orthorhombic ordered Ta0.5Nb0.5N (Pmm2), Pmm2-ordered, unlike-pair fraction 17% | DFT (r2SCAN) | calculated energy band gap: 0.00 eV
orthorhombic Fe3Mn5Pt8 (Amm2) | DFT (r2SCAN) (remark: not the ground state) | mean density of states in a window of roughly ±0.4 eV centred on E_F: 0.495 states/eV per atom | spin polarization P close to the Fermi level: -32.84 % | largest local magnetic moment (spin contribution): 3.974 μB
orthorhombic MgSiAs2O8 (Amm2), under uniaxial strain of -2% in the [010] direction | mBJ | calculated energy band gap: 4.05 eV
monoclinic CsLaAl2As2 (Pm) | DFT-PBEsol (remark: doubtful: it includes the strain energy of another functional's geometry) | E_form: -0.45 eV/atom
monoclinic ordered GeS0.25Se0.75 (Pm), under uniaxial strain of +1% in the [001] direction | HSE06@PBE (remark: doubtful: the step to a band edge, which was taken from another method's bands, may not hold here) | calculated energy band gap: 1.21 eV [measured: GeS0.25Se0.75 (alloy, Pnma): band gap = 1.27 eV (nanostructure, diffuse reflectance)]
orthorhombic Cd4SSe2Te (Pmm2) | PW91 | electron band mass: 0.06 mₑ
tetragonal CaMnSe2 (I41/amd) | DFT (r2SCAN) | electron band mass: 0.56 mₑ
bixbyite Ga2O3, P = 20 GPa | DFT (LDA) | calculated energy band gap: 2.90 eV [measured: Ga2O3 (C2/m) at ambient pressure: band gap = 4.87 eV (single crystal)]